DFT results

crystal & space group & case & lab value & theory & remark & result \\
\hline
AuMg$_{2}$AlTe$_{4}$ & I$\bar{4}$2m & at 1.5 GPa & - & DFT-PBEsol & doubtful & mean high-frequency relative permittivity 8.154; orientationally averaged refractive index in the long-wavelength limit 2.856 \\
Zr$_{3}$Ir$_{2}$NiZnAl$_{2}$ & Amm2 & on the lattice of Ti3Ir2NiZnAl2 & - & HSE12s & - & average DOS within approximately ±0.2 eV of the Fermi level 0.373 states/eV per atom \\
rhombohedral Sb2Te3 & R-3m & +1.6% uniaxial strain along [1-100], other dimensions held & - & r2SCAN+rVV10 & - & ΔE vs. the undeformed cell 1.860 meV/atom; uniaxial stress σ (positive in tension) 1.180 GPa \\
Hf2GeN & P63/mmc & +2.4% biaxial strain in the (0001) plane & - & rev-vdW-DF2 & - & V/N 15.6 Å3/atom \\
CaCo$_{2}$SiSn & I4mm & - & - & MACE-MPA-0 (machine-learned potential) & without LO-TO splitting & highest optical phonon frequency at Γ 329 cm⁻¹ \\
Cs2LiSbCl6 & Fm-3m, #225 & on the lattice of Cs2LiYCl6 & - & DFT-HSE06 & - & theoretical band gap 3.78 eV \\
HZO & I$\bar{4}$m2 & at 10 GPa & - & DFT-r2SCAN & - & relative volume variation -4.694 % \\
AsTe2 & C2/m & +3% shear strain between [001] and [010] & - & rSCAN & - & theoretical band gap 0.00 eV \\
K4Se3S & P3m1 & - & - & PBE0 & without LO-TO splitting & highest optical phonon frequency at Γ 374 cm⁻¹ \\
MgCdSTe & R3m & +1% biaxial strain in the (0001) plane & - & DFT-r2SCAN & - & V/N 29.1 Å3/atom \\
BaLaCd$_{2}$Sn$_{2}$ & P$\bar{3}$m1 & on the lattice of BaLaAu2Sn2 & - & DFT-PBEsol & - & out-of-plane (c-axis) ρλ product 99.65 10⁻¹⁶ Ω m² \\
CuAgGaAlO$_{4}$ & I$\bar{4}$ & - & - & SevenNet-0 (machine-learned potential) & doubtful: the cell and its end members may not have kept one structure & alloy formation enthalpy from the I$\bar{4}$ parent compounds Ag$_{2}$GaAlO$_{4}$ and Cu$_{2}$GaAlO$_{4}$ 16.20 meV/atom \\
CaNi$_{2}$AgZn$_{2}$ & P$\bar{3}$m1 & - & - & DFT-HSE06 & - & V/N 17.0 Å3/atom \\
Ta$_{2}$WCO$_{2}$ & Amm2 & on the lattice of Ta2WCN2 & - & DFT-PBEsol & - & average DOS within approximately ±0.2 eV of the Fermi level 0.493 states/eV per atom; direction-averaged Drude plasma frequency 4.142 eV; (ρλ)_avg over directions 11.93 10⁻¹⁶ Ω m² \\
Al$_{2}$SSe$_{2}$ & I4$_{1}$md & - & - & r2SCAN+D3(BJ) & - & E$_{form}$ -1.04 eV atom⁻¹ \\
Cs$_{3}$KAg$_{2}$Sb$_{2}$ & Pm & - & - & DFT-r2SCAN & - & orientationally averaged effective hole mass (harmonic average) 1.830 m₀; highest Γ-point phonon frequency of the simulation cell 188.0 cm⁻¹; alloy formation enthalpy from the Cmcm parent compounds K$_{2}$AgSb and Cs$_{2}$AgSb 10.31 meV/atom \\
WRu$_{3}$ & Pm$\bar{3}$m & - & - & DFT-r2SCAN & - & ρ 14.36 g/cm^3; avg. NN distance r$_{NN}$ 2.710 angstrom; a-axis length 3.833 angstrom; shortest W nearest-neighbor distance 2.710 angstrom \\
PdRhCo$_{3}$ & Cmmm & - & - & DFT (LDA) & - & theoretical band gap 0.00 eV \\
NaLi2AgI4 & I-42m & - & - & DFT-r2SCAN & - & softest optical mode frequency at q = 0 (negative if unstable) 35.29 cm⁻¹; mean high-frequency relative permittivity 3.191; orientationally averaged refractive index in the long-wavelength limit 1.786; refractive index difference n$_{e}$ − n$_{o}$ 0.025 \\
K$_{2}$HfTeO$_{6}$ & Fm$\bar{3}$m & +1.2% uniaxial strain along [001] & - & DFT-PBEsol & - & V/N 13.0 Å3/atom \\
CdHg$_{6}$S$_{7}$ & R3m & - & - & DFT-PBEsol & - & shear modulus (VRH average) 15.99 GPa; Young's modulus (Voigt–Reuss–Hill average) 44.08 GPa; C$_{11}$ 88.09 GPa; C$_{12}$ 49.75 GPa; C$_{13}$ 43.97 GPa; C$_{33}$ 92.99 GPa \\
KNaGe$_{2}$H$_{6}$ & Pm & - & - & DFT (LDA) & - & V/N 13.4 Å3/atom \\
MgRh$_{2}$AgB & P4/mmm & - & - & TM & - & E$_{form}$ -0.20 eV atom⁻¹ \\
BaPd$_{2}$ & P6/mmm & - & - & DFT-r2SCAN & - & average DOS within approximately ±0.2 eV of the Fermi level 0.230 states/eV per atom; mean carrier speed at the Fermi energy 4.265 10⁵ m/s; shear modulus (VRH average) 21.70 GPa; Young's modulus (Voigt–Reuss–Hill average) 58.13 GPa; C$_{11}$ 114.3 GPa; C$_{12}$ 70.01 GPa \\
Cu2HgSnS4 & I-42m & -0.75% biaxial strain in the (001) plane & unstrained Cu2HgSnS4 (I-42m): band gap = 0.83 eV (powder, UV/Vis/NIR diffuse reflectance) & r2SCANh & - & theoretical E$_{g}$^dir 0.602 eV \\
Ca$_{6}$Se$_{3}$S$_{2}$ & C2/m & - & - & DFT-r2SCAN & - & E$_{form}$ -2.12 eV atom⁻¹ \\
ScInZnSe3 & Cmcm & -1% biaxial strain in the (010) plane & - & DFT-r2SCAN & without LO-TO splitting & highest optical phonon frequency at Γ 266 cm⁻¹ \\
Rb$_{2}$K$_{2}$BeAsP & R3m & - & - & SCAN & - & orientationally averaged effective hole mass (harmonic average) 1.912 m₀ \\
Sc$_{2}$AlN$_{3}$ & I4/mmm & +2% biaxial strain in the (001) plane, other dimensions held & - & DFT-HSE06 & - & avg. NN distance r$_{NN}$ 2.078 angstrom; shortest center-to-vertex distance in the Sc coordination polyhedron 2.101 angstrom; longest Sc–X distance (X = first-shell neighbor) 2.337 angstrom \\
B3 aluminum antimonide & - & - & highest zone-centre phonon = 319 cm⁻¹ (infrared reststrahlen reflectivity) & PET-MAD-S 1.6 (machine-learned potential) & without LO-TO splitting & highest optical phonon frequency at Γ 305 cm⁻¹ \\
RbLiZnF$_{6}$ & P312 & on the lattice of RbLiHgF6 & - & HISS & doubtful: the run may have ended in a false, metastable or unconverged electronic or spin state; without LO-TO splitting & highest optical phonon frequency at Γ 774 cm⁻¹ \\
SrBe2PAs & I4mm & - & - & PET-OMAD-S (machine-learned potential) & - & C$_{44}$ 23.43 GPa; Poisson's ratio (Voigt–Reuss–Hill average) 0.306; longitudinal sound speed in the polycrystalline material 5.321 km/s; polycrystalline transverse sound velocity 2.814 km/s; Debye temperature Θ$_{D}$ from the average sound velocity 363.3 K \\